First-principles data

1. Li2MgFeF6 (P1): r2SCAN+U atomic volume 10 Å3/atom
2. RuY3Si3 (C2/m, #12): r2SCAN atomic volume 20 Å3/atom
3. NbRbBr6 (F-43m, #216): r2SCAN+rVV10 atomic volume 35 Å3/atom
4. MgO (R-3m): r2SCAN atomic volume 9 Å3/atom [measured: MgO (Fm-3m): volume = 9.35 Å³/atom (300 K, diffraction)]
5. Hf4Sn2CN (P-3m1): r2SCAN atomic volume 17 Å3/atom
6. RbSbP2S6 (P2_1, #4): r2SCAN+rVV10 atomic volume 25 Å3/atom
7. BiGa2Y6 (Immm, #71): r2SCAN atomic volume 28 Å3/atom
8. Al3Pd12Zr (P4/mmm, #123): r2SCAN atomic volume 15 Å3/atom
9. Tl2Hg2Se2S (P-1): r2SCAN+rVV10 atomic volume 28 Å3/atom
10. Cs3RbAu2Sb2 (Pm): r2SCAN+rVV10 atomic volume 40 Å3/atom
11. La3Ni2PtZn3 (P-62m): r2SCAN atomic volume 20 Å3/atom
12. NaBa4Ge3S10Cl (P63): r2SCAN+rVV10 atomic volume 27 Å3/atom [measured: volume = 26.21 Å³/atom (293 K, diffraction)]
13. AlTb (Pbcm, #57): r2SCAN atomic volume 23 Å3/atom
14. AuSn2 (R-3m): r2SCAN atomic volume 25 Å3/atom [measured: AuSn2 (Pbca): volume = 23.72 Å³/atom (diffraction)]
15. MnRhIrGa (F-43m): r2SCAN atomic volume 14 Å3/atom
16. CuPt4La2P3 (P-4m2, #115): r2SCAN atomic volume 18 Å3/atom